1. PKU-5 (Al4B6O15): DFT-r2SCAN frequency of the most intense Raman mode 402 cm⁻¹, strongest Raman peak area as % of total spectral area 16, Raman scattering efficiency of the most intense mode 7.4 ×10⁻⁹ per cm per sr, sum of the scattering efficiencies of all Raman lines 47 ×10⁻⁹ per cm per sr, orientationally averaged clamped-ion permittivity 2.58
2. GaTiSbO6 (space group P42nm, #102): DFT-r2SCAN frequency of the most intense Raman mode 637 cm⁻¹, strongest Raman peak area as % of total spectral area 26, Raman scattering efficiency of the most intense mode 210 ×10⁻⁹ per cm per sr, sum of the scattering efficiencies of all Raman lines 790 ×10⁻⁹ per cm per sr, orientationally averaged clamped-ion permittivity 4.92
3. Ag2CuPO4 (space group P1, #1): DFT-r2SCAN frequency of the most intense Raman mode 176 cm⁻¹, strongest Raman peak area as % of total spectral area 18, Raman scattering efficiency of the most intense mode 690 ×10⁻⁹ per cm per sr, sum of the scattering efficiencies of all Raman lines 3800 ×10⁻⁹ per cm per sr, orientationally averaged clamped-ion permittivity 4.82
4. NaNbO3 (space group R3c, #161): DFT-r2SCAN frequency of the most intense Raman mode 234 cm⁻¹, strongest Raman peak area as % of total spectral area 18, Raman scattering efficiency of the most intense mode 1400 ×10⁻⁹ per cm per sr, sum of the scattering efficiencies of all Raman lines 7800 ×10⁻⁹ per cm per sr, orientationally averaged clamped-ion permittivity 4.77
5. MgCdSe2 (space group R3m, #160): r²SCAN+rVV10 and r²SCAN frequency of the most intense Raman mode 179 cm⁻¹, strongest Raman peak area as % of total spectral area 42, Raman scattering efficiency of the most intense mode 45 ×10⁻⁹ per cm per sr, sum of the scattering efficiencies of all Raman lines 110 ×10⁻⁹ per cm per sr, orientationally averaged clamped-ion permittivity 5.21
6. defect chalcopyrite ZnIn2Se4: r²SCAN+rVV10 and r²SCAN frequency of the most intense Raman mode 136 cm⁻¹, strongest Raman peak area as % of total spectral area 51, Raman scattering efficiency of the most intense mode 4300 ×10⁻⁹ per cm per sr, sum of the scattering efficiencies of all Raman lines 8400 ×10⁻⁹ per cm per sr, orientationally averaged clamped-ion permittivity 6.87; vs measured: ZnIn2Se4 (I-4): electronic permittivity 6.84 (film, nanostructure, transmittance and reflectance)
7. La2MgO4 (space group I4/mmm): DFT-r2SCAN frequency of the most intense Raman mode 435 cm⁻¹, strongest Raman peak area as % of total spectral area 53, Raman scattering efficiency of the most intense mode 170 ×10⁻⁹ per cm per sr, sum of the scattering efficiencies of all Raman lines 320 ×10⁻⁹ per cm per sr, orientationally averaged clamped-ion permittivity 4.52
8. n = 3 Ruddlesden-Popper Ca4Ti3O10: DFT-r2SCAN frequency of the most intense Raman mode 133 cm⁻¹, strongest Raman peak area as % of total spectral area 16, Raman scattering efficiency of the most intense mode 330 ×10⁻⁹ per cm per sr, sum of the scattering efficiencies of all Raman lines 2100 ×10⁻⁹ per cm per sr, orientationally averaged clamped-ion permittivity 5.07
9. Al3O3(PO4) (space group R3m, #160): DFT-r2SCAN frequency of the most intense Raman mode 1136 cm⁻¹, strongest Raman peak area as % of total spectral area 29, Raman scattering efficiency of the most intense mode 12 ×10⁻⁹ per cm per sr, sum of the scattering efficiencies of all Raman lines 40 ×10⁻⁹ per cm per sr, orientationally averaged clamped-ion permittivity 2.78
10. CeMg3 (space group Fm-3m, #225): DFT-r2SCAN frequency of the most intense Raman mode 194 cm⁻¹
11. Bi2Si2O7 (space group C2/m): DFT-r2SCAN frequency of the most intense Raman mode 161 cm⁻¹, strongest Raman peak area as % of total spectral area 28, Raman scattering efficiency of the most intense mode 150 ×10⁻⁹ per cm per sr, sum of the scattering efficiencies of all Raman lines 520 ×10⁻⁹ per cm per sr, orientationally averaged clamped-ion permittivity 3.97
12. NaScAs2O7 (space group C2, #5): DFT-r2SCAN frequency of the most intense Raman mode 918 cm⁻¹, strongest Raman peak area as % of total spectral area 21, Raman scattering efficiency of the most intense mode 86 ×10⁻⁹ per cm per sr, sum of the scattering efficiencies of all Raman lines 410 ×10⁻⁹ per cm per sr, orientationally averaged clamped-ion permittivity 3.13